With DFT (PBEsol), we obtain for a neutral Al monovacancy in trigonal AlB2P3 (space group P3m1, trigonal) (24-atom supercell, elemental reference states) an E_f of 1.32 eV.
Calculations on monoclinic GaAl3InSb5 (space group Cm, monoclinic) with PBE+D4 yield a computed energy band gap of 0.68 eV.
Calculations on cubic SiGe7 (space group P-43m, cubic) with DFT (PBE) yield a unit cell dimension a of 5.721 angstrom.
Calculations on bct tin (space group I4/mmm, tetragonal) with r2SCAN meta-GGA yield a unit cell dimension a of 4.026 angstrom and a lattice constant c of 3.347 angstrom. In experiments on it, a = 3.182, c = 5.831 Å (diffraction).
With optB88-vdW, we obtain for orthorhombic Ga5NP3As(100) (space group Imm2, orthorhombic) (d_slab = 5.6 Å) (remark: doubtful: the gap is so narrow that the bands may be crossed or inverted) a computed lowest direct band-gap energy E_dir of 0.182 eV.
Calculations on monoclinic Fe2CoNiB2 (space group Cm, monoclinic) with DFT (PBEsol) yield a mean density of states in a window of roughly ±0.4 eV centred on EF of 0.870 states/eV per atom, a spin polarisation of the electronic states near the Fermi level of -38.39 %, a largest local spin magnetic moment μ_spin of 1.933 Bohr magnetons and a ΔE_mix vs. Fmm2 Fe3NiB2 and Fmm2 Co3NiB2 of 6.376 meV per atom.
Calculations on a 2D form of SnCdO2 with DFT (PBEsol) (remark: doubtful) yield an IP of 5.21 eV.
With DFT (PBEsol), we obtain for monoclinic Ti2Mo5 (space group C2/m, monoclinic) a unit cell dimension a of 9.880 angstrom, a unit cell dimension b of 3.122 angstrom, a lattice constant c of 7.035 angstrom, a density of 8.908 g cm⁻³, an average nearest-neighbor distance of 2.683 angstrom and an angle β between the conventional lattice vectors a and c of 98.62 degrees.
Calculations on monoclinic Al6P2As3Sb(010) (space group Cm, monoclinic) (d_slab = 18.2 Å) with HSE06@PBE yield an IP of 5.48 eV.
Calculations on P substituting for Se (next to 3 Ta) in TaMoSe4 (space group P-6m2) (1 in 16) with vdW-DF-C09 yield a mean density of states in a window of roughly ±0.4 eV centred on EF of 0.372 states/eV per atom.
With PET-OMat-S (machine-learned potential), we obtain for a neutral Si monovacancy (site 2 of 2) in tetragonal HfZrSi2O8 (space group I-4, tetragonal) (60-atom supercell, elemental reference states) an E_f of 13.44 eV.
With HSE06 hybrid DFT, we obtain for trigonal Ga2AlP2Sb(11-20) (space group P3m1, trigonal) (d_slab = 8.1 Å) an electron affinity (EA) of 3.85 eV.
Calculations on a neutral Te monovacancy in cubic Li3TlTe3 (space group Pm-3m, cubic) (28-atom supercell, elemental reference states) with PET-OMAD-S (machine-learned potential) yield an E_f of -0.11 eV.
With vdW-DF-cx, we obtain for orthorhombic Co2NiSi6(100) (space group Immm, orthorhombic) (d_slab = 7.6 Å) a work function φ of 4.93 eV.
With HSEsol, we obtain for tetragonal AlInSb2 (space group P-4m2, tetragonal) (remark: doubtful: it includes the strain energy of another functional's geometry) a ΔE_mix vs. F-43m AlSb and F-43m InSb of 5.042 meV per atom.
Calculations on rhombohedral YGaO3 (space group R-3c, rhombohedral) with SevenNet-0 (machine-learned potential) yield a V/N of 11.4 A^3/atom.